CoPtNi₂ (#22); HISS (remark: doubtful: the cell isn't fully relaxed); calculated band-gap energy 0.00 eV
Al₅B₂P₂Sb₅ (#160); mBEEF (remark: doubtful: it includes the strain energy of another functional's geometry); formation energy 0.02 eV/atom
Hf₂GaSb₃ (#115), at 6 GPa; HISS; calculated band-gap energy 0.00 eV
NaAlBiH (#186); vdW-DF-cx; lowest optical phonon frequency at Γ (imaginary shown as negative) 34.19 cm^-1
La₃Al (#221); hybrid DFT (HSE06); average DOS within approximately ±0.2 eV of the Fermi level 1.104 states/eV per atom
YRuAl₂ (#63); PET-OMat-S (machine-learned potential); lowest optical phonon frequency at Γ (imaginary shown as negative) 91.37 cm^-1
ordered Cd₀.₂₅Hg₀.₇₅Te (#160); DFT (r2SCAN); formation energy -0.29 eV/atom
ordered In₀.₄Al₀.₆N (#166), +2% uniaxial strain along [11-20]; DFT (PBEsol); lowest optical phonon frequency at Γ (imaginary shown as negative) 85.91 cm^-1; direction-averaged lattice contribution to the thermal conductivity at 300 K 9.059 W/m-K; κph(300 K) perpendicular to the c axis 10.06 W/m-K; κL along the c axis at 300 K 7.049 W/m-K; isotropic average of the lattice thermal conductivity tensor at 300 K in the absence of isotopic disorder 9.067 W/m-K
B2 RuZr (#221); DFT (LDA); average volume per atom 16.4 Å^3/atom [experiment: volume 17.16 Å³/atom (diffraction)]
Al₃NPSb (#156); DFT (PBEsol); lowest optical phonon frequency at Γ (imaginary shown as negative) 44.22 cm^-1
Rb₃La₃S₃Te₂Se (#8); DFT (r2SCAN); calculated band-gap energy 2.31 eV
GdMnFeSi2 (I-4m2); PBEsol+SOC; net magnetization 1.93 μ_B/atom
BaPt₃Ga₄ (#123); hybrid DFT (HSE06); average DOS within approximately ±0.2 eV of the Fermi level 0.365 states/eV per atom; GH 23.03 GPa; Young's modulus (Voigt–Reuss–Hill average) 63.35 GPa; second-order elastic constant C11 134.2 GPa; second-order elastic constant C12 44.44 GPa; second-order elastic constant C13 73.01 GPa
CaCu₂SiO₄ (#121); hybrid DFT (HSE06) (remark: doubtful: it relaxed to a cell whose proportions differ from the given one's by over 8%); lowest optical phonon frequency at Γ (imaginary shown as negative) 67.09 cm^-1
zinc(II) oxide (ZnO), -2.25% biaxial strain in the (10-10) plane; PET-MAD-S 1.6 (machine-learned potential); ΔE vs. the undeformed cell 6.522 meV/atom; mean biaxial stress (tension positive) -3.936 GPa
orthorhombic tridymite (silicon dioxide) (#20), +1% biaxial strain in the (100) plane; WC; calculated minimum direct band gap 6.163 eV [experiment: unstrained SiO2 (P42/mnm): optical gap 8.75 eV (single crystal, 290 K, optical absorption threshold)]